Calculated properties

HSE06 gives ordered In₀.₂Ga₀.₄Al₀.₄P [I4̄m2, No. 119] a volume of 21.4 Å³ per atom.
PET-MAD-S 1.6 (machine-learned potential) predicts that Hg2Zn3S5 [R3m] has a volume of 22.0 Å³ per atom.
LDA gives ordered Ge₀.₂₅Si₀.₇₅ [I4̄2d, No. 122] a volume of 20.1 Å³ per atom.
r2SCAN+D3(BJ) predicts that germanium nitride (Ge₃N₄) [I4̄3d, No. 220] has a volume of 11.2 Å³ per atom.
LDA gives ordered Pb₂CdS₁.₅Se₁.₅ [C2/m, No. 12] (+2.25% axial strain in the [010] direction) a volume of 24.3 Å³ per atom.
WC gives AlBAs2 [P-4m2] (-1% biaxial strain in the (100) plane) a volume of 17.7 Å³ per atom.
r2SCAN predicts that L1₂-ordered AgPt₃ (+0.8% equibiaxial strain in (001)) has a volume of 15.7 Å³ per atom. Measurements on unstrained AgPt3 (Pm-3m) find a volume of 14.83 Å³/atom (diffraction).
r2SCAN+D3(BJ)-ATM gives ZnCa₂O₂Br₂ [C2/m, No. 12] a volume of 19.2 Å³ per atom.
PBEsol predicts that ScHgOSe [C2/m, No. 12] has a volume of 18.5 Å³ per atom.
rSCAN gives Cs₃ClBr₂ [P3̄m1, No. 164] a volume of 46.8 Å³ per atom.
vdW-DF3-opt1 predicts that lanthanum indate (LaInO₃) [P6₃/mmc, No. 194] (-3% axial strain in the [112̄0] direction) has a volume of 15.5 Å³ per atom. In the lab, unstrained LaInO3 (Pnma) shows a volume of 13.97 Å³/atom (295 K, diffraction).
PET-OMat-S (machine-learned potential) predicts that ordered CdS₀.₂₅Se₀.₇₅ [R3m, No. 160] (+2% equibiaxial strain in (0001)) has a volume of 29.6 Å³ per atom.
r2SCAN+rVV10 gives AgPd₂Ba₂ [C2/m, No. 12] a volume of 26.2 Å³ per atom.
MACE-MPA-0 (machine-learned potential) gives PdTaSi [P6̄2m, No. 189] a volume of 15.0 Å³ per atom.
SOGGA gives magnesium boron nitride (Mg₃BN₃) [P6₃/mmc, No. 194] (under 12 GPa) a volume of 11.2 Å³ per atom. When Mg3BN3 (P63/mmc) at ambient pressure is measured, the volume is 12.46 Å³/atom (diffraction).
r2SCAN+D3(BJ) gives Zn₆Te₅S [Cm, No. 8] (+2% equibiaxial strain in (001)) a volume of 27.5 Å³ per atom.
MACE-MPA-0 (machine-learned potential) predicts that Cu₂BaGeS₄ [P3₁21, No. 152] (+1.6% equibiaxial strain in (0001)) has a volume of 22.7 Å³ per atom. When unstrained Cu2BaGeS4 (P31) is measured, the volume is 21.65 Å³/atom (diffraction).
optB88-vdW gives ScRuZn2 [I4/mmm] a volume of 15.4 Å³ per atom.
r2SCAN+rVV10 predicts that MgSbO₂F [P2₁/m, No. 11] has a volume of 13.0 Å³ per atom.
r2SCAN predicts that Hf₂LaKO₆ [C2/m, No. 12] has a volume of 18.8 Å³ per atom.
LDA predicts that Cu₃Pt [C2/m, No. 12] has a volume of 12.0 Å³ per atom.
SOGGA11 predicts that RuW₂Ti₃ [P4/mmm, No. 123] has a volume of 15.9 Å³ per atom.
r2SCAN gives TlCs₂Cl₃ [Immm, No. 71] a volume of 39.5 Å³ per atom.
r2SCAN gives CuSiAsTe [R3m, No. 160] a volume of 23.4 Å³ per atom.